DFT results

trigonal ordered Ge0.25Si0.75 (space group P3m1, trigonal) (+2% biaxial strain in the (10-10) plane) was studied in GW (G₀W₀@PBE), where its calculated energy band gap equals 0.64 eV. Measurements on CoSb3 (Im-3) find a band gap of 0.23 eV (skutterudite). cubic cobalt antimonide (CoSb3) (space group Im-3, cubic) was studied in PBE, where its calculated energy band gap equals 0.15 eV. Within r2SCAN, MgZnSe2 (space group Cm) (+1.6% biaxial strain in the (100) plane, other dimensions held) is found to have a calculated energy band gap of 2.42 eV. Within LDA, orthorhombic tin lead silicide (Sn2PbSi) (space group Pmm2, orthorhombic) (+1.5% biaxial strain in the (001) plane, other dimensions held) is found to have a calculated energy band gap of 0.00 eV. Within PBE0, monoclinic ordered W0.25Mo0.75O3 (space group Pm, monoclinic) (+1% biaxial strain in the (001) plane) is found to have a calculated energy band gap of 3.52 eV. Within r2SCAN, orthorhombic TiTaSiGe (space group Pmm2, orthorhombic) (+2% uniaxial strain along [010]) is found to have a calculated energy band gap of 0.00 eV. tetragonal yttrium scandium gallium nitride (YSc2GaN4) (space group I4/mmm, tetragonal) (-1% biaxial strain in the (100) plane) was studied in PBEsol, where its calculated energy band gap equals 0.37 eV. Within PBE, monoclinic ScBAl2N4 (space group Pm, monoclinic) is found to have a calculated energy band gap of 3.04 eV. As measured, ScTlS2 (P63/mmc) has a band gap of 1.51 eV (optical). Within HSE06, hexagonal scandium thallium sulfide (ScTlS2) (space group P63/mmc, hexagonal) is found to have a calculated energy band gap of 1.44 eV. monoclinic GeC5Si2 (space group Cm, monoclinic) was studied in LAK, where its calculated energy band gap equals 1.90 eV. Within LDA, orthorhombic strontium lanthanum niobium oxide (Sr2LaNbO6) (space group Pmm2, orthorhombic) (+3% biaxial strain in the (001) plane) is found to have a calculated energy band gap of 2.24 eV. As measured, SnO2 (tetragonal) at ambient pressure has a band gap of 3.6 eV (bulk value). SnO2 (space group P6222) (at 6 GPa) was studied in PBE0@PBE, where its calculated energy band gap equals 4.08 eV. Experiment gives WSSe (P3m1) an optical gap of 1.9 eV (film, 1 layer, 0 K, photoluminescence). hexagonal WSSe (space group P-6m2, hexagonal) (-0.8% biaxial strain in the (0001) plane) was studied in r2SCAN+rVV10, where its calculated energy band gap equals 0.67 eV. Measurements on CaSnO3 (Pnma) find a band gap of 4.6 eV (powder, diffuse reflectance). cubic perovskite CaSnO3 (space group Pm-3m) was studied in HSE06@PBE, where its calculated energy band gap equals 3.94 eV. Measurements on CdS (P63mc) find a band gap of 2.4 eV (bulk). Within PW91, wurtzite CdS (space group P63mc, hexagonal) is found to have a calculated energy band gap of 1.20 eV. In the lab, ZnS (P63mc) shows a band gap of 3.91 eV (2H, 2 K, gap at Gamma). wurtzite ZnS (space group P63mc, hexagonal) was studied in GW (G₀W₀@PBEsol), where its calculated energy band gap equals 3.18 eV. GeSi2N4 (space group Pm) (-0.8% uniaxial strain along [001]) was studied in HSE06@PBE, where its calculated energy band gap equals 5.25 eV. WMoO6 (space group Amm2) (at 6 GPa) was studied in PBEsol, where its calculated energy band gap equals 1.24 eV. Within PBE, MgZnAl4O8 (space group F-43m) is found to have a calculated energy band gap of 4.52 eV. Within LDA, rhombohedral rubidium lithium lutetium chloride (Rb2LiLuCl6) (space group R-3m, rhombohedral) is found to have a calculated energy band gap of 4.95 eV. When Mg0.25Zn0.75S (alloy, P63mc) is measured, the band gap is 3.95 eV (film, 300 K, optical transmission). trigonal ordered Mg0.25Zn0.75S (space group P3m1, trigonal) (+1.5% biaxial strain in the (0001) plane, other dimensions held) was studied in HSE06, where its calculated energy band gap equals 3.47 eV. Experiment gives GaTe0.5Se0.5 (alloy, monoclinic, C2/m) a band gap of 1.8 eV (nanostructure, photoluminescence). Within r2SCAN+rVV10, trigonal ordered GaTe0.5Se0.5 (space group P-3m1, trigonal) is found to have a calculated energy band gap of 0.73 eV. SnSi4 (space group R-3m) (+2.4% biaxial strain in the (10-10) plane) was studied in revPBE, where its calculated energy band gap equals 0.00 eV. Within PBEsol, a sheet of GeTe is found to have a calculated energy band gap of 0.85 eV.